Calculated properties

formula	symmetry	method	remark	calculated energy gap [eV]	experiment
CsMgCl3	P6_3/mmc	DD-r2SCANH with spin-orbit coupling	-	8.87	band gap = 8.5 eV
CsSO3F	R3m	HSE06	-	6.83	-
RaSrSn	Pnma	r2SCAN	-	0.33	-
Li3ZnAlS4	P21	r2SCANh	-	4.86	-
RbTlAlF5	Pmmm	HSE06	-	5.82	-
Rb2MnVO4	I-4	r2SCAN	-	0.59	-
Cs2NiAs2	Cmcm	HSE06 with spin-orbit coupling	-	1.57	-
B2O3	Fdd2	HSE06	-	7.67	B2O3 (α, hexagonal, P3121): band gap = 9.0 eV
KSr2CoO4	C2/c	r2SCAN+U	-	1.28	-
AgReO4	C2/m	DD-r2SCANH with spin-orbit coupling	-	5.25	-
Tl2CuFeCl6	P2_1/c	r2SCAN+U+rVV10	-	0.15	-
NiMnS2	P3m1	r2SCAN	-	0.00	-
WReO6	Fm-3m	PBE	-	0.00	-
KCr4O8	I4/m	r2SCAN+U	-	0.00	-
LiHS	C2	HSE06	-	4.77	-
Cd(OH)2	Fdd2	HSE06	-	3.21	Cd(OH)2 (P-3m1): band gap = 4.45 eV (nanostructure, 40 nm, optical absorption)
ScRhTe	F-43m	r2SCAN	-	0.84	-
Ba2Mg(BO3)2	R-3m	G0W0 with spin-orbit coupling	-	7.67	-
CsBaCl3	Pm-3m	r2SCAN0	-	7.07	-
Nd3SbO7	Cmcm	r2SCANh	4f levels left out	4.41	-
Li3Zn2SbO6	C2/m	r2SCANh	-	4.41	-
ScF3	P6/mmm	HSE06	-	8.80	-
ZrMn2Fe4Al6	Immm	r2SCAN	-	0.00	-
NaNbV2O8	P21/m	r2SCAN+rVV10	-	2.74	-
ScSbSe3	Pnma	HSE06	-	1.65	-
KAsO2	Ibam	DD-r2SCANH with spin-orbit coupling	-	6.34	-
La3Ti2O7	I4/mmm	r2SCAN	-	0.00	-
La3Al	I4/mmm	PBE	-	0.00	La3Al (P63/mmc): band gap = 0 eV (a metal, no gap)
BaAl4	I4/mmm	r2SCAN+rVV10	-	0.00	-
Cs3Ge2Cl9	P3m1	HSE06	-	2.32	-
Cu4SiAs3P5	P-1	HSE06	-	1.66	-
Ba2InTaO6	Fm-3m	r2SCANh	-	5.71	-